Calculated properties

Pb2HfTiO6 in P4mm, +1.5% biaxial strain in the (100) plane, other dimensions held by PBE (remark: without LO-TO splitting) → highest optical phonon frequency at Γ 726 cm-1
In6Se5S, two-dimensional structure by PBE → average electron effective mass 0.19 m₀
tetragonal MgSn5O6 in P4mm by vdW-DF-C09 → volume per atom 17.3 Å³/atom
willemite-II silicon nitride in I-43d by GFN1-xTB (tight binding) (remark: without LO-TO splitting) → highest optical phonon frequency at Γ 751 cm-1; vs observed: Si3N4 (beta, P63/m): highest zone-centre phonon = 1045 cm⁻¹ (ceramic, 300 K, micro-Raman)
hexagonal close-packed titanium by LDA → c33 207.0 GPa, c44 33.39 GPa; vs observed: C33 = 181 GPa (α (hcp), single crystal, 298 K), C44 = 46.7 GPa (single crystal, 300 K)
fcc palladium by revPBE → density of electronic states g(E) within roughly 0.2 eV on either side of the Fermi level 2.277 states/eV per atom, mean carrier speed at the Fermi energy 2.656 10⁵ m/s, G_Hill 37.69 GPa, aggregate Young's modulus Y (VRH) 104.5 GPa, c11 177.2 GPa, c12 141.3 GPa; vs observed: shear modulus = 43 GPa (polycrystal, coarse-grained, fully dense), Young's modulus = 112 GPa (fcc, 298 K), C11 = 227 GPa (cubic, single crystal, 298 K, adiabatic), C12 = 176.1 GPa (fcc, 0 K)
orthorhombic zirconium nitride bromide in Pmmn by PBE+D3(BJ) → volume per atom 21.4 Å³/atom; vs observed: volume = 21.37 Å³/atom (diffraction)
CdB2ZrO6 in R-3, -1% biaxial strain in the (0001) plane by MACE-MPA-0 (machine-learned potential) → volume per atom 11.3 Å³/atom
CoNbS4, two-dimensional structure, +1.5% uniaxial strain along the shortest lattice vector, other dimensions fixed by HSE06 (remark: doubtful: the step to a band edge, which was taken from another method's bands, may not hold here) → valence band maximum below the vacuum level 6.18 eV
tetragonal LaIrGe in I41md, with the lattice vectors of LaAlGe by PBEsol → c33 160.1 GPa, c44 16.58 GPa, ν (Hill average) 0.405, polycrystalline longitudinal sound velocity 3.591 km/s, isotropic aggregate V_S 1.437 km/s, θ_D^el 170.8 K
trigonal YScGaN3 in P3m1 by PET-MAD-S 1.6 (machine-learned potential) → lowest zone-center optical phonon frequency (negative if imaginary) 88.74 cm-1
monoclinic silver lanthanum tungstate in C2/m by PW91 (remark: doubtful) → hole effective mass (harmonic mean over directions) 3.104 m₀
ScSbO4 in I-4 by PBEsol (remark: without LO-TO splitting) → highest optical phonon frequency at Γ 897 cm-1
orthorhombic W2Nb2Si3Ge in Pmm2 by PET-OMAD-S (machine-learned potential) → lowest zone-center optical phonon frequency (negative if imaginary) 84.49 cm-1
monoclinic Sc2InGaS6 in Cm by GW (G0W0@PBE) → computed energy gap 2.51 eV
Li6F5Br in P2/m, at 4 GPa by PBE → volume per atom 10.3 Å³/atom